Computed values

r2SCANh predicts that AlGa3O6 [R-3, No. 148] (remark: without LO-TO splitting) has an ω_max(Γ) of 756 cm-1.
r2SCAN+U predicts that CuNiV4O12 [P-1] (remark: without LO-TO splitting) has an ω_max(Γ) of 971 cm-1.
r2SCANh predicts that GaAgTeS [Cc, No. 9] (remark: without LO-TO splitting) has an ω_max(Γ) of 336 cm-1.
DFT-r2SCAN predicts that Ta2Sr3O8 [I4_1/a, No. 88] (remark: without LO-TO splitting) has an ω_max(Γ) of 810 cm-1.
DFT-r2SCAN gives MnPdO4 [P21/c] (remark: without LO-TO splitting) an ω_max(Γ) of 741 cm-1.
HSEsol gives PbNa2Br4 [Cmmm, No. 65] (remark: without LO-TO splitting) an ω_max(Γ) of 174 cm-1.
DFT-HSE06 gives wurtzite-derived Mg2SbN3 (remark: without LO-TO splitting) an ω_max(Γ) of 759 cm-1.
PBE0 gives Y2BaO4 [Pnma, No. 62] (remark: without LO-TO splitting) an ω_max(Γ) of 580 cm-1.
PBE0 gives Hf3Sr2O8 [C2/m, No. 12] (remark: without LO-TO splitting) an ω_max(Γ) of 667 cm-1.
r2SCAN+U predicts that V2Si2O7 [P-1] (remark: without LO-TO splitting) has an ω_max(Γ) of 1223 cm-1.
DFT-r2SCAN gives Al7BN8 [Cm] (remark: without LO-TO splitting) an ω_max(Γ) of 823 cm-1.
DFT-r2SCAN predicts that cubic ZnS (remark: without LO-TO splitting) has an ω_max(Γ) of 273 cm-1. Experimentally, it has a highest zone-centre phonon of 278 cm⁻¹ (at 16 K, by Raman scattering).
r2SCAN+rVV10 gives InYSe3 [R3m, No. 160] (remark: without LO-TO splitting) an ω_max(Γ) of 248 cm-1.
r2SCAN+U predicts that Fe8La4Ca3Ba9O30 [P1, No. 1] (remark: without LO-TO splitting) has an ω_max(Γ) of 718 cm-1.
DFT-HSE06 predicts that CuPt-ordered GaInP2 (remark: without LO-TO splitting) has an ω_max(Γ) of 361 cm-1. In experiments on GaInP2 (alloy, F-43m), the highest zone-centre phonon is 372 cm⁻¹ (infrared transmission).
r2SCANh predicts that tetragonal BaO2 [I4/mmm, No. 139] (remark: without LO-TO splitting) has an ω_max(Γ) of 936 cm-1. When BaO2 (I4/mmm) is measured, the highest zone-centre phonon is 843 cm⁻¹ (powder, Raman).
r2SCANh gives Al2CaO4 [P2_1/m, No. 11] (remark: without LO-TO splitting) an ω_max(Γ) of 765 cm-1.
r2SCANh predicts that In4Sc2O9 [P-3c1, No. 165] (remark: without LO-TO splitting) has an ω_max(Γ) of 656 cm-1.
r2SCANh gives CdCaO2 [P4/mmm, No. 123] (remark: without LO-TO splitting) an ω_max(Γ) of 415 cm-1.
r2SCAN+rVV10 gives Cu2SiTe3 [Cc] (remark: without LO-TO splitting) an ω_max(Γ) of 359 cm-1.
r2SCANh gives Sn2AgNa3O6 [C2/m, No. 12] (remark: without LO-TO splitting) an ω_max(Γ) of 571 cm-1.
DFT-r2SCAN gives wurtzite-stannite ZnCu2GeS4 [Pmn2_1, No. 31] (remark: without LO-TO splitting) an ω_max(Γ) of 384 cm-1.
r2SCANh gives PaScSe4 [R-3m, No. 166] (remark: without LO-TO splitting) an ω_max(Γ) of 185 cm-1.
DFT-r2SCAN predicts that RbO3 [P2_1/c, No. 14] (remark: without LO-TO splitting) has an ω_max(Γ) of 1087 cm-1.